MoSi3C4 [P3m1], (11-20)-oriented surface, 7.7 Å thick layer; revPBE; WF: 4.5 eV
GeSi2 [P-3m1], bismuth at the germanium position (Bi_Ge), +1% biaxial strain in the (0001) plane (cubic {111}), 1 in 8 substituted; r2SCAN (remark: doubtful); total spin magnetic moment of the cell: 0.271 Bohr magnetons; maximum site-projected spin moment: 0.011 Bohr magnetons
VHf2NbO8 [I-4]; AM05; net magnetic moment μ: 0.2 μB/atom
body-centered cubic vanadium, (110)-oriented surface, 16.7 Å thick layer; PBE (remark: doubtful: it includes the strain energy of another functional's geometry); specific surface energy: 2.4 J/m² [measured: V (bcc, Im-3m): mean surface energy 2.5 J/m²]
copper antimony disulfide [Pnma], (100)-oriented surface, 15.0 Å thick layer; PBEsol; CBM depth below vacuum: 4.9 eV [measured: CuSbS2 (Pnma): electron affinity 3.43 eV (XPS)]
WIr3O8 [R-3]; PBEsol; formation energy: -1.1 eV per atom
ordered Sn0.5Ge0.5 [Pmma], (100)-oriented surface, 4.3-Å-thick slab passivated with hydrogen; PET-OMAD-S (machine-learned potential); surface formation energy with respect to the bulk and H2 molecules: 0.364 J/m²
CuAu-I ordered In0.5Ga0.5As [P-4m2], neutral vacancy on the gallium sublattice (V_Ga), periodic cell with 32 atoms; PBEsol; average displacement of first-nearest-neighbor atoms away from the defect site: -0.303 Å; largest displacement magnitude among host-lattice atoms: 0.316 Å
CoCuGe2 [Pmn2_1], palladium at the cobalt position (Pd_Co), 25% Pd substitution; PBEsol; length of lattice vector a: 3.531 Å; b-axis length: 5.363 Å; c: 5.893 Å; avg. dopant–NN distance (10 neighbors): 2.655 Å; relative change in mean atomic volume: 3.557 %
ordered Ga0.5Al0.5N [P3m1], neutral nitrogen-on-aluminum antisite defect (N_Al), pure-element reservoirs, 36-atom supercell; PBE (remark: doubtful: it includes the strain energy of another functional's geometry); E_form: 8.9 eV
Sc2Si3N4O3 [P-421m]; PBEsol; effective mass of electrons: 1.02 m0
ZrTi2N3 [Immm]; PBE; electronic DOS in a window of about ±0.4 eV centered on the Fermi energy: 0.427 states/eV per atom; polarization-averaged intraband plasma energy: 6.779 eV; direction-averaged ρλ: 7.353 10⁻¹⁶ Ω m²; excess enthalpy over a mechanical mixture of Fm-3m ZrN and Fm-3m TiN: 51.24 meV per atom
CoRhAl2 [P4/mmm], (110) surface, 10.4 Å film; PBE; mean nearest-neighbour (NN) spacing: 2.477 Å; separation of the film's two opposite outermost atomic planes: 8.445 Å; minimum atomic pair distance r_min: 2.396 Å
PtNiGe2 [Pmc2_1], (010)-oriented surface, 6.1 Å thick layer; PBE; WF: 4.7 eV
Mn3Pt [P6_3/mmc], (0001)-oriented surface, 6.0 Å thick layer; PBEsol (remark: doubtful); mean nearest-neighbour (NN) spacing: 2.349 Å; separation of the film's two opposite outermost atomic planes: 3.942 Å; minimum atomic pair distance r_min: 2.244 Å
vacancy-ordered double perovskite cesium platinum iodide, (111)-oriented surface, 6.5 Å thick layer; PBE (remark: doubtful: it includes the strain energy of another functional's geometry); specific surface energy: 0.0 J/m²
HfMoN2 [P-6m2], neutral Hf vacancy, 32-atom cell; PBEsol; average displacement of first-nearest-neighbor atoms away from the defect site: -0.026 Å; largest displacement magnitude among host-lattice atoms: 0.143 Å
PdNi [R-3m]; LDA; net magnetic moment μ: 0.5 μB/atom
Mg2PCl [R3m], sulfur at the chlorine position (S_Cl), at a (0001) biaxial strain of +1.2% (ordered structure's axes), site fraction 1/7; PBE; length of lattice vector a: 4.302 Å; c: 19.79 Å; avg. dopant–NN distance (4 neighbors): 2.502 Å; relative change in mean atomic volume: 0.555 %
NiAs-type vanadium phosphide, (10-10)-oriented surface, 10.7 Å thick layer; PBEsol; specific surface energy: 1.9 J/m²
ordered Hf0.5Zr0.5MoS4 [Pm]; r2SCAN+rVV10 (remark: doubtful: it includes the strain energy of another functional's geometry); excess enthalpy over a mechanical mixture of R3m ZrMoS4 and R3m HfMoS4: 0.085 meV per atom
BaSrHfTiO6 [P4/nmm]; MACE-MPA-0 (machine-learned potential); atomic volume: 14 Å³ per atom
KNaI2 [R-3m], Te substituting for I, 1 in 14; PBEsol; total spin magnetic moment of the cell: 0.999 Bohr magnetons; maximum site-projected spin moment: 0.396 Bohr magnetons
PtSn4 [Ccce], (001)-oriented surface, 9.8 Å thick layer; PBE; electronic DOS in a window of about ±0.2 eV centered on the Fermi energy: 0.529 states/eV per atom
cubic lanthanum aluminate; MACE-MPA-0+D3(BJ) (machine-learned potential); atomic volume: 11 Å³ per atom [measured: volume 11.08 Å³/atom (diffraction)]
Zr2GaSb [Amm2]; PBEsol; electronic DOS in a window of about ±0.2 eV centered on the Fermi energy: 0.336 states/eV per atom; ⟨vF⟩: 3.953 10⁵ m/s
TiPS3 [R-3], free-standing 2D crystal, 2L; optB86b-vdW; WF: 4.4 eV
silicon carbide [I-4m2], gallium at the silicon position (Ga_Si), doped at 1 in 16, biaxially strained by -1.2% in the (001) plane; LDA (remark: doubtful); total spin magnetic moment of the cell: 0.000 Bohr magnetons; maximum site-projected spin moment: 0.000 Bohr magnetons
orthorhombic barium chloride [Pnma], (010)-oriented surface, 4.7 Å thick layer; HSE06@PBE; calculated electronic band gap: 7.1 eV
MnFeNi [I4mm], (110)-oriented surface, 5.2 Å thick layer; PBE (remark: not the ground state); electronic DOS in a window of about ±0.2 eV centered on the Fermi energy: 0.973 states/eV per atom; spin polarization P close to the Fermi level: -46.35 %; maximum site-projected spin moment: 3.716 Bohr magnetons
KSn4P3O12 [R3c]; MACE-MPA-0 (machine-learned potential); formation energy: -2.1 eV per atom
ScInN2 [Pm], neutral Sc vacancy (site 2 of 3), 24-atom cell, from the pure elements; r2SCAN; E_form: 9.7 eV